Within r2SCANh, orthorhombic BaNb2O6 in Pbam is found to have a calculated band gap of 3.95 eV. As measured, BaNb2O6 (C2221) has a band gap of 3.84 eV (powder, diffuse reflectance). orthorhombic SnSO4 in Pnma was studied in r2SCAN+rVV10, where its formation energy equals -1.52 eV/atom. In the lab, it shows a formation enthalpy of -887 kJ/mol (298.15 K). Within r2SCAN, monoclinic Y2CoCuSn2 in P21/m is found to have a magnetic moment of 0.00 μB/atom. Within r2SCAN, rhombohedral CaAl2O4 in R-3m is found to have a bulk modulus of 155 GPa. Within r2SCAN+rVV10, Sr4Sn5As6 in P3m1 is found to have a magnetic moment of 0.00 μB/atom. triclinic AlSi2B4O5N4(OH) in P-1 was studied in r2SCAN, where its bulk modulus equals 74 GPa. Within r2SCAN, a hexagonal ZrSe2(11-22) slab in P63/mmc is found to have a surface energy of 0.58 J/m2. Within r2SCAN, rhombohedral Y2ReIr3 in R-3m (face: (1 0 1)) is found to have a surface energy of the lowest termination of (101) of 1.51 J/m². Within HSE06, trigonal CsGaH3 in P-3m1 is found to have a calculated least direct gap of 3.67 eV and a calculated band gap with spin-orbit coupling of 3.10 eV. GaCr8Te16 in P3m1 was studied in r2SCAN+rVV10, where its exfoliation energy equals 27.4 meV/Å² and its exfoliation energy without the dispersion term equals 9.7 meV/Å². trigonal Zn2NiAl2F14 in P-3 was studied in HSE06, where its calculated band gap equals 3.31 eV. a cubic La3AlO(100) slab in Pm-3m was studied in the study of a molecule's splitting in DFT (r2SCAN, on a path from the gas that only a learned potential relaxed) (remark: on the La2O side of (100)), where its barrier to splitting gaseous H2 in r2SCAN equals 0 eV. Within r2SCAN+rVV10, KTa5Ru4Se2 in P4/mmm is found to have a formation energy of -0.49 eV/atom. CsNdZnTe3 in Cmcm was studied in HSE06 (remark: 4f levels left out), where its calculated band gap equals 2.10 eV. a cubic ThCu4Au(100) slab in F-43m was studied in r2SCAN, where its surface energy equals 1.61 J/m2. Within r2SCAN+rVV10, the (211) surface of Be4Ga3Ge2As3Te4 in P2221 (remark: may be polar) is found to have a surface energy of 0.90 J/m2. Within r2SCAN+rVV10, orthorhombic Ho3Er3Ta4B20 in Cmmm is found to have a volume of 10.4 Å³/atom. Within r2SCAN, cubic Y2Rh6B in Fm-3m is found to have a volume of 15.1 Å³/atom. Within r2SCAN, Zn5Te4Se in I-4 is found to have a density of 5.57 g/cm³, an energy above competing phases of 9 meV/atom and a cohesive energy of 2.51 eV/atom. rhombohedral Pb2Sb3O9Br in R-3 was studied in HSE06+D3, where its calculated least direct gap equals 3.29 eV, its calculated band gap with spin-orbit coupling equals 3.04 eV, its density equals 6.78 g/cm³ and its energy above competing phases equals 18 meV/atom. monoclinic Ca3Pb4S7 in C2/m was studied in r2SCAN+rVV10, where its magnetic moment equals 0.00 μB/atom. Within r2SCAN+rVV10, orthorhombic GaSbO4 in P21212 is found to have an electrons' distance to the next band at their edge of 4.25 eV, a holes' least distance to the next band, among the states near their edge of 0.00 eV, a hole mass in the lightest direction of 4.36 mₑ, a hole mass in the heaviest direction of 10.97 mₑ, a distance from the holes' edge to the other spin's of 0.00 eV and a holes' distance to the next band at their edge of 0.09 eV. Within r2SCAN+rVV10, trigonal Cs4Pt3O3(TeO3)2 in P31m is found to have a shear modulus of 9 GPa and a Young's modulus of 25 GPa. tetragonal PdSc2Te2 in I4/mmm was studied in r2SCAN+rVV10, where its volume equals 23.9 Å³/atom.